DFT results

With GW (G0W0@PBEsol), we obtain for ScB3N4 (space group #215) a calculated band gap of 3.88 eV. Calculations on Ti2AlC (space group #160) with WC yield a calculated band gap of 0.00 eV. When Ti2AlC (MAX phase) is measured, the band gap is 0 eV (metallic, no gap). With HLE17, we obtain for GeBi2Se4 (space group R-3m) (at 1.5 GPa) a calculated band gap of 0.87 eV. Calculations on ScGaN2 (space group C2/m) with WC yield a calculated band gap of 1.11 eV. Calculations on SbS2 (space group #12) ((001) in-plane biaxial strain of +0.5%) with HSE06+D3(BJ) yield a calculated band gap of 1.12 eV. Calculations on GaAl2N3 (space group #71) (at 4 GPa) with DSH yield a calculated band gap of 4.91 eV. Experiment gives GaAl2N3 (alloy, P63mc) a band gap of 4.87 eV (film, optical transmittance and reflectance). Calculations on MnGa4 (space group Pnnm) with r2SCAN (remark: not the ground state; doubtful: it relaxed to a cell whose proportions differ from the given one's by over 8%) yield a calculated band gap of 0.00 eV. Experimentally, MnGa4 (Im-3m) has a band gap of 0 eV (a metal, no gap). Calculations on Mg3BeN2O (space group #123) with evGW0@r2SCAN yield a calculated band gap of 3.15 eV. Calculations on baddeleyite-type TaNO ((001) in-plane biaxial strain of +1%) with DD-r2SCANH yield a calculated band gap of 3.20 eV. Measurements on unstrained TaNO (P21/c) find a band gap of 2.37 eV (powder, optical). With HSE06@PBE, we obtain for WSTe (space group #160) (at 0.5 GPa) a calculated band gap of 0.95 eV. With TPSS, we obtain for B19 TiAu (space group #51) (-3% (100) biaxial strain, out-of-plane dimension fixed) a calculated band gap of 0.00 eV. With PBEsol, we obtain for Li2Sc2STe3 (space group C2) (on the lattice of Li2In2STe3) a calculated band gap of 1.55 eV. With HSE06+D3, we obtain for SbF3 (space group Ama2) (at 0.5 GPa) a calculated band gap of 5.63 eV. Experimentally, SbF3 (Ama2) at ambient pressure has an optical gap of 4.3 eV (UV-vis-NIR absorption edge). With HSE06, we obtain for PbZn3Se2STe (space group #8) (in the unit cell of CdZn3Se2STe) a calculated band gap of 1.11 eV. Calculations on VTe2 (space group P-3m1) (+3.6% shear strain between [1-100] and [0001]) with LDA yield a calculated band gap of 0.00 eV. Calculations on β-GaS (under uniaxial strain of +0.75% in the [0001] direction) with HSE06+D3(BJ) yield a calculated band gap of 2.48 eV. In experiments on unstrained GaS (P63/mmc), the band gap is 2.5 eV. Calculations on TiSnS3Se (space group Cm) with HSE03 yield a calculated band gap of 0.00 eV. With LDA, we obtain for Li2BeSiTe4 (space group I-4) (at 6 GPa) a calculated band gap of 1.23 eV. Calculations on zinc-blende InSb (space group F-43m) (-1% uniaxial strain along [110]) with HISS yield a calculated band gap of 0.73 eV. As measured, unstrained InSb (cubic, F-43m) has a band gap of 0.18 eV (300 K). Calculations on wolframite-type NiMoO4 (under uniaxial strain of +1.2% in the [100] direction) with HSE06 (remark: not the ground state) yield a calculated band gap of 3.14 eV. In experiments on unstrained NiMoO4 (P2/c), the band gap is 1.7 eV (polycrystal, 295 K, optical reflectance edge). With PBEsol, we obtain for Ag2ZnSiO4 (space group #121) a calculated band gap of 0.43 eV. With HSE06+D3, we obtain for ordered AlSI0.5Br0.5 (space group #8) (shear strain of +1.2% between the [010] and [100] directions) a calculated band gap of 2.84 eV. Calculations on Sc4S (space group #166) (at 1 GPa) with HSE06 yield a calculated band gap of 0.00 eV. Calculations on OCl2 (space group #141) with r2SCAN+D3(BJ)-ATM+SOC yield a calculated band gap of 1.34 eV. With HSE06+D3, we obtain for TeSe2 (space group #166) (under uniaxial strain of +1% in the [1-100] direction) a calculated band gap of 0.44 eV. With PBEsol, we obtain for Ba2PdGe (space group Amm2) a calculated band gap of 0.00 eV. With HSE06+D3(BJ), we obtain for ordered WS1.5Te0.5 (space group #1) a calculated band gap of 1.13 eV. With HSE06, we obtain for In3Au4Sn (space group #229) (in the unit cell of Mg3Au4Sn) a calculated band gap of 0.00 eV. With LDA (VWN), we obtain for Mg3Zr (space group Cmmm) a calculated band gap of 0.00 eV. Calculations on Rh3Al5 (space group #99) (in the unit cell of Ag3Al5) with HISS yield a calculated band gap of 0.00 eV. With PBEsol, we obtain for HgPbSSe (space group #186) a calculated band gap of 0.43 eV. With rev-vdW-DF2, we obtain for ordered Hf0.5Ti0.5SeTe (space group #156) a calculated band gap of 0.00 eV.